DFT results

[r²SCAN] Fe1 Ni1 O6 Ra2 (R-3m, No. 166): atomic volume = 13.3 Å³/atom
[PBE] lithium scandate (LiScO2) (I41/amd, No. 141): atomic volume = 10.4 Å³/atom
[r²SCAN] Bi1 Cu1 Li1 O4 (Imma, No. 74): atomic volume = 12.3 Å³/atom
[PBE] Co1 Ge2 Sc1 (Immm, No. 71): atomic volume = 16.3 Å³/atom [observed: Co1 Ge2 Sc1 (Pbam): volume = 15.38 Å³/atom (diffraction)]
[PBE] Ba2 O6 Pa1 Sc1 (Fm-3m, No. 225): atomic volume = 15.9 Å³/atom
[r2SCAN+rVV10] Cu1 Fe1 Mn1 S4 Tl2 (P4222, No. 93): atomic volume = 21.3 Å³/atom
[r²SCAN] B1 Li1 Mo2 O8 (Pc, No. 7): atomic volume = 11.9 Å³/atom
[r2SCAN+U] Ca1 Fe2 O5 Sr1 (Cc, No. 9): atomic volume = 13.0 Å³/atom
[r²SCAN] Co3 N1 Pd1 (Pm-3m, No. 221): atomic volume = 10.9 Å³/atom
[r2SCAN+U] Ca3 F12 Li2 V2 (C2/m, No. 12): atomic volume = 13.5 Å³/atom
[r²SCAN] YMn2CP (Cmcm): atomic volume = 14.0 Å³/atom
[PBE] S1 Se1 Ta7 Zr1 (P4/nmm, No. 129): atomic volume = 19.0 Å³/atom